With GGA-PBE, we obtain for tetragonal LiCa2InO4 (P4/mmm, #123) an enthalpy of formation of -1.95 eV per atom.
Calculations on cubic Mn3Ge (Pm-3m, #221) with AM05 yield a DOS near EF (about ±0.2 eV) of 1.114 states/eV per atom, an avg. Fermi velocity vF of 1.904 10⁵ m/s, a spin polarization near the Fermi level of 62.78 %, a largest local spin magnetic moment μ_spin of 1.652 μ_B and a relative total energy (P63/mmc phase taken as zero) of 25.64 meV/atom. When Mn3Ge (Pm-3m) is measured, the ordered moment is 0.87 μB (powder, for Mn, saturation magnetisation per Mn).
With SevenNet-0 (machine-learned potential), we obtain for tetragonal K2BiNbO6 (P4/mmm, #123) a Hill-averaged shear modulus GH of 78.56 GPa, a Hill-averaged Young's modulus of 189.9 GPa, an elastic tensor component C11 of 260.3 GPa, an elastic tensor component C12 of 36.41 GPa, an elastic tensor component C13 of 33.79 GPa and an elastic tensor component C33 of 250.1 GPa.
Calculations on tetragonal TaNb2WRu2 (P4mm, #99) with r²SCAN yield an atomic volume of 16.2 A^3/atom.
With LDA, we obtain for IrCo2NiAl4 (Pmm2) (remark: doubtful: it includes the strain energy of another functional's geometry) an enthalpy of formation of -0.74 eV per atom.
With AM05, we obtain for cubic CeOTe (F-43m, #216) (remark: doubtful) an electron effective mass m* of 5.30 m_0.
With rev-vdW-DF2, we obtain for TaW (Cmmm) (+2.4% biaxial strain in the (001) plane, other dimensions held) a DOS near EF (about ±0.2 eV) of 0.772 states/eV per atom, an avg. Fermi velocity vF of 6.208 10⁵ m/s, an E_strain of 30.86 meV/atom and an average in-plane stress (tensile positive) of 11.53 GPa.
Calculations on monoclinic MgZnO2 (C2, #5) with LDA (remark: doubtful: it includes the strain energy of another functional's geometry) yield an enthalpy of formation of -2.20 eV per atom.
Calculations on hexagonal WCoGe (P-62m, #189) (ε_biax = -3% in the (10-10) plane, all other strains zero) with GGA-PBEsol yield a DOS near EF (about ±0.2 eV) of 1.206 states/eV per atom, a largest local spin magnetic moment μ_spin of 0.000 μ_B and an average in-plane stress (tensile positive) of -19.34 GPa.
Calculations on gamma-gallium selenide (R3m, #160) with HSE06@PBE yield a theoretical E_gap of 1.40 eV. Measurements on GaSe (R3m) find a band gap of 2.0 eV.
With GGA-PBEsol, we obtain for trigonal In3Ga2AlN6 (P3m1, #156) a cell length a of 3.338 Å, a lattice parameter c of 16.45 Å, a theoretical density of 6.222 g/cm^3, an average nearest-neighbour interatomic distance of 1.991 Å, a shortest N–X distance (X in the first shell) of 1.868 Å and a first-shell N bond distance (max.) of 2.180 Å.
With r²SCAN, we obtain for galena (PbS) (Fm-3m) a hole effective mass (harmonic mean over directions) of 0.150 m_0 and a melting point of 1347 K. As measured, PbS (Fm-3m) has a hole mass of 0.1 m_e and a melting point of 1112 °C (galena).
Calculations on trigonal HfWN2 (P-3m1, #164) with GGA-PBEsol yield a DOS near EF (about ±0.2 eV) of 0.227 states/eV per atom.
Calculations on Sr2RuGeO6 (I4/m) with MACE-MPA-0 (machine-learned potential) (remark: without LO-TO splitting) yield a highest-frequency Γ mode without LO–TO splitting of 673 cm-1.
Calculations on hexagonal MgCo6P4 (P-6m2, #187) (+2% axial strain in the [0001] direction) with r²SCAN yield a DOS near EF (about ±0.4 eV) of 0.548 states/eV per atom, an E_strain of 3.141 meV/atom and an axial stress under uniaxial loading (tensile positive) of 4.631 GPa.
Calculations on CsCuO2 (Cmcm) (-1.5% biaxial strain in the (001) plane) with GGA-PBE yield a theoretical minimum direct band gap of 1.412 eV.
With SevenNet-l3i5+D3(BJ) (machine-learned potential), we obtain for triclinic Hf2ZrSi3O12 (P1, #1) an enthalpy of formation of -3.01 eV per atom.
Calculations on PbCdSe2 (P3m1) with PET-OMat-S (machine-learned potential) yield an atomic volume of 34.9 A^3/atom.
Calculations on rhombohedral MgHgS2 (R3m, #160) with GGA-PBEsol yield an atomic volume of 23.9 A^3/atom.
Calculations on tetragonal Fe2CoNi2 (I4mm, #107) with rSCAN yield a theoretical E_gap of 0.00 eV.
Calculations on antiperovskite Mn3GaC (Pm-3m, #221) with r²SCAN (remark: doubtful) yield an atomic volume of 12.5 A^3/atom. When it is measured, the volume is 11.83 Å³/atom (diffraction).
Calculations on tetragonal Mn2GaAlGe2 (P4mm, #99) ((110)-plane biaxial strain: -0.8%) with MACE-MPA-0 (machine-learned potential) yield an atomic volume of 14.7 A^3/atom.
Calculations on tetragonal EuPd4Si4 (I4/m, #87) with PBE+U yield a cell length a of 8.387 Å and a lattice parameter c of 4.700 Å.
With GGA-PBEsol, we obtain for trigonal Ta2WC3 (P-3m1, #164) a DOS near EF (about ±0.2 eV) of 0.368 states/eV per atom.